Calculated properties

Calculations on a nanosheet of ordered FeSe0.5Te0.5 (P4mm, No. 99) (layer number N = 1) with rev-vdW-DF2 yield a largest spin moment on one atom of 1.776 μB.
With SCAN, we obtain for Sr2FeO3Cl (P4/nmm, No. 129) a largest spin moment on one atom of 3.936 μB. When Sr2FeO3Cl (P4/nmm) is measured, the ordered moment is 3.929 μB (for Fe, 4 K, neutron powder diffraction).
With DFT-r2SCAN, we obtain for the Bi_Si defect (site 2 of 2) in ordered Ge0.5Si2.5N4 (I-4, No. 82) (substituted fraction x = 1/10) a largest spin moment on one atom of 0.154 μB.
Calculations on Fe3CoF8 (Cmmm, No. 65) with PBE+U yield a largest spin moment on one atom of 3.640 μB.
With DFT-HSE06, we obtain for the (11-20) surface of CsVBr3 (P63/mmc) (14.9 Å film) (remark: not the ground state) a largest spin moment on one atom of 2.549 μB.
Calculations on the Li_Ni defect (site 1 of 3) in FeNi5O6 (C2/m, No. 12) (substituted fraction x = 1/10) with DFT-PBE (remark: not the ground state) yield a largest spin moment on one atom of 3.626 μB.
Calculations on Ba2CoO4 (Pnma, No. 62) with DFT-PBEsol (remark: not the ground state) yield a largest spin moment on one atom of 2.736 μB. Experiment gives Ba2CoO4 (monoclinic, P21/c) an ordered moment of 2.69 μB (single crystal, for Co, 5 K, single-crystal neutron diffraction).
Calculations on a (001) film of MgMnGe (about 13 Å thick, with Cd for the outermost Mg) with DFT (LDA) yield a largest spin moment on one atom of 1.952 μB.